Computed values

* Co₂GeSi [P2₁], (001)-oriented surface, thickness t = 9.1 Å: rev-vdW-DF2 workfunction 4.72 eV
* Ge4Si [C2/m], (100) surface, 5.7 Å film, hydrogen-capped: HSE06@PBE computed minimum vertical band gap 2.500 eV; vs observed: Si0.2Ge0.8 (hexagonal (lonsdaleite, 2H) random alloy, P63/mmc): band gap = 0.57 eV (nanostructure, 4 K, photoluminescence)
* Nb₂N₃ [P3̄m1], (101̄0)-oriented surface, thickness t = 7.8 Å: PBEsol density of electronic states g(E) within roughly 0.2 eV on either side of the Fermi level 0.242 states/eV per atom
* NiSbSe [P213], (001) surface, 12.1 Å film: PBEsol average nearest-neighbor distance ⟨dNN⟩ 2.433 angstrom, slab thickness between the outermost nuclei 10.62 angstrom, shortest interatomic distance 2.379 angstrom
* GaAlO₃ [R3̄], (0001)-oriented surface, thickness t = 8.8 Å: PBE+D3(BJ) E_surf 1.35 J m-2
* Sb₄Se₃Te₃ [Cm], 2D sheet, 2-layer: r2SCAN+rVV10 (remark: doubtful) ionisation energy 4.80 eV
* Pb₄S₂SeTe [R3m], (112̄0)-oriented surface, thickness t = 8.8 Å: PBE electron affinity χ 3.46 eV
* Cu₃In₂AlO₆ [C2/m], (010)-oriented surface, thickness t = 9.6 Å: PBE ionisation energy 4.23 eV